Simulation summary

crystal  space group  system  functional  calculated band gap [eV]  experimental value
SnGe3C6  I-4m2, No. 119  -  r²SCAN+rVV10+SOC  0.00  -
InGa2BAs4  Pmm2, No. 25  -  GW (G0W0@HSE06)  0.98  -
tetradymite-type Sb2SeTe2  R-3m, No. 166  -  HSE12s  0.30  band gap = 0.34 eV (296 K, optical transmission)
Ca2SrCl6  P-62m  on the lattice of Ca2SrBr6  r²SCAN+SOC  4.92  -
AgHg2BS4  I-4, No. 82  -  r2SCAN meta-GGA  0.61  -
A-type Y2O3  P-3m1, No. 164  +2.25% [1-100] uniaxial strain, lateral dimensions fixed  HSE06 hybrid DFT  5.61  unstrained Y2O3 (Ia-3): band gap = 5.6 eV (approximate value)
SnTiGe2Te2  P4mm, No. 99  uniaxial [001] strain of -1.2%  rev-vdW-DF2  0.00  -
MgTiN2  R-3m, No. 166  at the lattice parameters of MgZrN2  B1WC  1.63  -